According to TPSS, h-BN has a theoretical band gap of 3.64 eV. Experiment gives it a band gap of 6.4 eV (hexagonal, approximate).

According to r2SCAN+D3(BJ), rhombohedral Sb (-2% biaxial strain in the (0001) plane) has a theoretical band gap of 0.00 eV. When unstrained Sb (amorphous) is measured, the band gap is 0.1 eV.

According to DFT-PBEsol, rhombohedral titanium chromium carbide TiCrC2 in R-3m, #166 (-1.6% biaxial strain in the (11-20) plane) has a theoretical band gap of 0.00 eV.

At the DFT (r2SCAN) level, trigonal Ag-Cu-Al compound Ag3Cu4Al3 in P3m1, #156 shows a theoretical band gap of 0.00 eV.

According to LDA (VWN), orthorhombic Pt-Ag-Cu-Al compound PtAgCuAl in Pmmm, #47 has a theoretical band gap of 0.00 eV.

According to optB88-vdW, monoclinic indium gallium arsenide InGa3As4 in Cm, #8 (-0.8% biaxial strain in the (100) plane) has a theoretical band gap of 0.00 eV. When In0.25Ga0.75As (alloy, F-43m) is measured, the band gap is 1.18 eV (film, strained on GaAs, optical measurement).

At the MS2 level, cubic TiPbO3 shows a theoretical band gap of 1.83 eV.

At the revPBE level, orthorhombic Sb3InO4Te2 in Amm2, #38 (at 8 GPa) shows a theoretical band gap of 0.00 eV.

According to rSCAN, Zn3SeTe2 in P-3m1 has a theoretical band gap of 0.00 eV.

According to GW (G0W0 from PBE), Janus SnSSe has a theoretical band gap of 1.35 eV. As measured, SnSSe (alloy, P-3m1) has a band gap of 1.59 eV (nanostructure, diffuse reflectance).

According to BLYP, tetragonal Mn-Fe-Pt-Ni compound MnFePtNi5 in P4/mmm, #123 has a theoretical band gap of 0.00 eV.

According to DFT-PBEsol, monoclinic AlAuSSe in Cc, #9 (on the lattice of AgAlSSe) has a theoretical band gap of 1.30 eV.

At the DFT-PBEsol level, tetragonal barium zirconium lead oxide Ba2ZrPbO6 in P4/mmm, #123 (+1% biaxial strain in the (110) plane, other dimensions held) shows a theoretical band gap of 1.01 eV.

At the HSE06@PBE level, AgO in P21/c (-0.8% biaxial strain in the (001) plane) (remark: doubtful: the step to a band edge, which was taken from another method's bands, may not hold here) shows a theoretical band gap of 0.57 eV. In experiments on unstrained AgO (P21/c), the band gap is 1.1 eV (upper end of a quoted experimental range).

According to PBE+D3, Cu in Fm-3m has a theoretical band gap of 0.00 eV. As measured, it has a band gap of 0 eV (a metal, no gap).

According to HSE06@PBE, phenacite-type Ge3N4 has a theoretical band gap of 3.63 eV.